compound	space group	case	theory	remark	result	measured
Hf$_3$Co$_2$Ni$_2$Si$_5$	Pmm2, #25	-	r2SCAN	-	DOS within ~0.4 eV of E$_F$ 0.539 states/eV per atom	-
Co$_4$FePtNi$_{12}$	P$\bar{1}$, #2	+1% strain applied along the [100] axis	r2SCAN	-	DOS within ~0.4 eV of E$_F$ 0.935 states/eV per atom; near-E$_F$ spin polarization -69.95 %; largest local magnetic moment (spin contribution) 3.096 μ_B; strain energy 0.959 meV/atom; uniaxial tensile stress (negative in compression) 2.692 GPa	-
Ti$_{12}$Cu$_3$Ni	I4/mmm, #139	+2% strain applied along the [110] axis	SCAN+rVV10	-	DOS within ~0.4 eV of E$_F$ 1.054 states/eV per atom	-
BaSrMg$_5$Au$_5$	Pmmm, #47	-	r2SCAN	-	DOS within ~0.4 eV of E$_F$ 0.432 states/eV per atom	-
YSe5	Cmcm	-	v2-sregTM	-	DOS within ~0.4 eV of E$_F$ 0.484 states/eV per atom	-
W$_3$VS$_6$Se$_2$	P3m1, #156	at 2 gigapascals	LDA	-	DOS within ~0.4 eV of E$_F$ 0.188 states/eV per atom; near-E$_F$ spin polarization -8.41 %; largest local magnetic moment (spin contribution) 0.567 μ_B	-
TiMo$_2$Co	Imm2, #44	AFM ↑↑↓↓	r2SCAN	-	DOS within ~0.4 eV of E$_F$ 0.731 states/eV per atom; largest local magnetic moment (spin contribution) 1.564 μ_B	-
BeCu$_2$GeSe$_4$	Ama2, #40	-	PBEsol	-	DOS within ~0.4 eV of E$_F$ 0.361 states/eV per atom	-
UPt2In	I4/mmm	-	r2SCAN	-	DOS within ~0.4 eV of E$_F$ 0.900 states/eV per atom; largest local magnetic moment (spin contribution) 2.196 μ_B	-
Ti$_4$MoGa	P4/mcc, #124	-	r2SCAN	-	DOS within ~0.4 eV of E$_F$ 1.168 states/eV per atom; Hill shear modulus 35.59 GPa; Hill-averaged Young's modulus 97.84 GPa; elastic tensor component C$_{11}$ 162.7 GPa; elastic tensor component C$_{12}$ 128.2 GPa; elastic tensor component C$_{13}$ 94.75 GPa	-
Ir$_4$Pt$_6$Ni$_2$CuAu$_3$	P1, #1	at 6 gigapascals	optB88-vdW	-	DOS within ~0.4 eV of E$_F$ 1.143 states/eV per atom	-
Mg2TeSe5	C2/c	-	PBEsol	-	DOS within ~0.4 eV of E$_F$ 0.213 states/eV per atom	-
NaCa3Ta2O9	P-3m1	-	LDA	-	DOS within ~0.4 eV of E$_F$ 0.504 states/eV per atom	-
Au$_9$AgIn$_2$	I4/mmm, #139	I4/mmm chemical order, 67% hetero-pairs	r2SCAN	-	DOS within ~0.4 eV of E$_F$ 0.306 states/eV per atom; relative energy vs. P4/mmm ordering -4.303 meV/atom	-
WCr10	C2/m	+1% biaxial strain in the (010) plane, other dimensions held	HSE06	-	DOS within ~0.4 eV of E$_F$ 0.441 states/eV per atom; strain energy 4.954 meV/atom; direction-averaged in-plane stress σ$_{ip}$ (positive for tension) 6.701 GPa	-
SrCuMnGe2	F222	F222 order	LDA	not the ground state	DOS within ~0.4 eV of E$_F$ 0.601 states/eV per atom; near-E$_F$ spin polarization -5.49 %; largest local magnetic moment (spin contribution) 2.795 μ_B	-
VO2	Pbcn	-	TASK	-	DOS within ~0.4 eV of E$_F$ 0.383 states/eV per atom; near-E$_F$ spin polarization 100 %; largest local magnetic moment (spin contribution) 1.280 μ_B	-
Pt2CoPdNi4Si4	Amm2	-	mBEEF	-	DOS within ~0.4 eV of E$_F$ 0.333 states/eV per atom	-
Mn$_2$Ga$_5$	P4/mbm, #127	-4.5% (001) biaxial strain	r2SCAN	-	DOS within ~0.4 eV of E$_F$ 0.336 states/eV per atom; near-E$_F$ spin polarization 3.06 %; largest local magnetic moment (spin contribution) 2.778 μ_B; strain energy 50.05 meV/atom; direction-averaged in-plane stress σ$_{ip}$ (positive for tension) -13.11 GPa	unstrained Mn2Ga5 (P4/mbm): ordered moment 1.777 μB (for Mn, neutron diffraction)
NbW5Mo2	I4/mmm	-	r2SCAN+rVV10	-	DOS within ~0.4 eV of E$_F$ 0.416 states/eV per atom	-
NbW3S4Se4	P-6m2	-	TM	-	DOS within ~0.4 eV of E$_F$ 0.224 states/eV per atom	-
LiMnIrO$_6$	P$\bar{3}$1c, #163	-	v2-sregTM	doubtful: the average over energy may be far from the value at the Fermi level itself, and can even change the other way	DOS within ~0.4 eV of E$_F$ 0.439 states/eV per atom	-
NiIn$_5$	I4/mcm, #140	+1.5% (001) biaxial strain, out-of-plane dimension fixed	r2SCAN	-	DOS within ~0.4 eV of E$_F$ 0.332 states/eV per atom; strain energy 3.496 meV/atom; direction-averaged in-plane stress σ$_{ip}$ (positive for tension) 1.675 GPa	-
MnIn12	Im-3	at 1 GPa	LDA	-	DOS within ~0.4 eV of E$_F$ 0.531 states/eV per atom; near-E$_F$ spin polarization -19.32 %; largest local magnetic moment (spin contribution) 3.392 μ_B	-